DFT results

rhombohedral NaTe (sodium telluride) [R3m, rhombohedral] by r²SCAN → computed lowest direct band-gap energy E<sub>dir</sub> 0.413 eV
La5Ag [P4/mmm], +2% biaxial strain in the (110) plane by LDA → density of electronic states g(E) within roughly 0.2 eV on either side of the Fermi level 1.609 states/eV per atom
RbCa2Cl5 [Immm], at 3 GPa by GGA-PBEsol → volume per atom 24.1 Å³/atom
CuInSnTe4 [I-4] by r2SCAN+SOC → volume per atom 33.7 Å³/atom
rhombohedral intermetallic BaIr<sub>2</sub>Pd [R3m, rhombohedral] by WC → density of electronic states g(E) within roughly 0.2 eV on either side of the Fermi level 1.085 states/eV per atom, Fermi velocity averaged over the Fermi surface 2.330 10⁵ m/s
Mg4SiGeO8 [I-4] by MVS → computed band-gap energy 4.87 eV
orthorhombic GeSi<sub>5</sub>C<sub>6</sub> [Pmm2, orthorhombic] by GFN1-xTB (tight binding) → volume per atom 11.4 Å³/atom
tetragonal ordered Ge<sub>0.5</sub>Si<sub>0.5</sub>O<sub>2</sub> [I-4, tetragonal] by r²SCAN (remark: without LO-TO splitting) → top zone-centre optical mode 1030 cm-1
cubic intermetallic Rh<sub>7</sub>Ga [Fm-3m, cubic], +2.4% axial strain along [001] at fixed cross-section by r²SCAN → lowest Γ-point phonon frequency excluding acoustic modes (imaginary reported as negative) 103.4 cm-1
hexagonal intermetallic TiAuZn<sub>4</sub> [P6/mmm, hexagonal] by r²SCAN → volume per atom 14.9 Å³/atom
cubic Sn<sub>3</sub>C<sub>5</sub> (tin carbide) [P-43m, cubic] by PET-OMat-S (machine-learned potential) → lowest Γ-point phonon frequency excluding acoustic modes (imaginary reported as negative) 144.8 cm-1
orthorhombic CaMg<sub>2</sub>Te<sub>3</sub> (calcium magnesium telluride) [Immm, orthorhombic] by vdW-DF → ΔH<sub>f</sub> -1.17 eV/atom
tetragonal intermetallic Cr<sub>2</sub>Pt<sub>4</sub>NiPd [I4/mmm, tetragonal] by GGA-PBEsol → computed band-gap energy 0.00 eV
tetragonal SrRu<sub>2</sub>Ge<sub>2</sub> (strontium ruthenium germanide) [I4/mmm, tetragonal] by optPBE-vdW → computed band-gap energy 0.00 eV
triclinic ordered BaSi<sub>0.25</sub>Ge<sub>0.75</sub>O<sub>3</sub> [P1, triclinic] by GGA-PBEsol → static relative permittivity 12.1
rhombohedral ordered Cd<sub>0.8</sub>Zn<sub>0.2</sub>S<sub>0.2</sub>Te<sub>0.8</sub> [R3m, rhombohedral] by PET-MAD-S 1.6 (machine-learned potential) → lowest Γ-point phonon frequency excluding acoustic modes (imaginary reported as negative) 20.67 cm-1
cubic intermetallic TiOsIrIn [F-43m, cubic] by r2SCAN+rVV10 → volume per atom 15.6 Å³/atom
hexagonal intermetallic PtCd<sub>5</sub> [P-62m, hexagonal] by PET-OMat-S (machine-learned potential) → shear modulus (VRH average) 20.20 GPa, aggregate Young's modulus Y (VRH) 55.66 GPa, second-order elastic constant C<sub>11</sub> 99.47 GPa, second-order elastic constant C<sub>12</sub> 62.05 GPa, second-order elastic constant C<sub>13</sub> 64.41 GPa, second-order elastic constant C<sub>33</sub> 102.6 GPa
orthorhombic Lu<sub>3</sub>NbO<sub>7</sub> (lutetium niobium oxide) [Cmcm, orthorhombic] by B3LYP → computed band-gap energy 4.63 eV [experiment: Lu3NbO7 (alloy, Fm-3m): band gap 3.8 eV (absorption edge in optical transmission)]
SrCuGe [P63/mmc], -0.8% biaxial strain in the (11-20) plane by r2SCAN+D3(BJ)-ATM → volume per atom 22.8 Å³/atom
orthorhombic PtPbSeTe [Pmn2<sub>1</sub>, orthorhombic] by HSE → computed band-gap energy 0.00 eV
tetragonal KAgC<sub>2</sub> (potassium silver carbide) [P4/mmm, tetragonal], (110) plane strained biaxially by -2.25%, remaining dimensions unchanged by r²SCAN → lowest Γ-point phonon frequency excluding acoustic modes (imaginary reported as negative) 64.81 cm-1
tetragonal intermetallic Zr<sub>4</sub>MoPd [P4/mmm, tetragonal] by MACE-MPA-0 (machine-learned potential) → second-order elastic constant C<sub>44</sub> 39.81 GPa, Poisson's ratio ν<sub>H</sub> in the Hill approximation 0.372, longitudinal sound velocity v<sub>l</sub> (polycrystalline) 4.733 km/s, aggregate shear-wave velocity V<sub>S</sub> 2.136 km/s, θ<sub>D</sub> from the mean sound velocity 263.5 K
tetragonal intermetallic RuIrGa<sub>2</sub> [P4/mmm, tetragonal] by r²SCAN → bulk modulus 240 GPa
monoclinic Ba<sub>4</sub>CoCuO<sub>6</sub> (barium cobalt copper oxide) [C2/m, monoclinic] by r²SCAN → ΔH<sub>f</sub> -2.26 eV/atom
B2 CoGa [Pm-3m] by GGA-PBEsol → density of electronic states g(E) within roughly 0.2 eV on either side of the Fermi level 0.699 states/eV per atom, Fermi velocity averaged over the Fermi surface 2.529 10⁵ m/s
hexagonal Nb<sub>2</sub>CSi [P6<sub>3</sub>/mmc, hexagonal] by HSE → bulk modulus 228 GPa
hexagonal Ca<sub>2</sub>PtAuP<sub>2</sub> (calcium platinum gold phosphide) [P-6m2, hexagonal], (001) plane strained biaxially by +4.5%, remaining dimensions unchanged by GGA-PBEsol → density of electronic states g(E) within roughly 0.2 eV on either side of the Fermi level 0.300 states/eV per atom, strain energy 41.23 meV per atom, average in-plane stress (tensile positive) 6.711 GPa
monoclinic HfTe<sub>3</sub> (hafnium telluride) [P2<sub>1</sub>/m, monoclinic] by r2SCAN+D3(BJ) → volume per atom 29.1 Å³/atom
tetragonal Na<sub>2</sub>Te (sodium telluride) [P4/nmm, tetragonal] by PBEsol+D3 → volume per atom 28.5 Å³/atom [experiment: Na2Te (Fm-3m): volume 32.42 Å³/atom (diffraction)]
rhombohedral ordered CdSe<sub>0.5</sub>Te<sub>0.5</sub> [R3m, rhombohedral] by SCAN (remark: doubtful: it includes the strain energy of another functional's geometry) → ΔH<sub>f</sub> -0.57 eV/atom
hexagonal YPt<sub>3</sub>B<sub>2</sub> (yttrium platinum boride) [P6/mmm, hexagonal] by HSE (remark: doubtful: it includes the strain energy of another functional's geometry) → ΔH<sub>f</sub> -0.69 eV/atom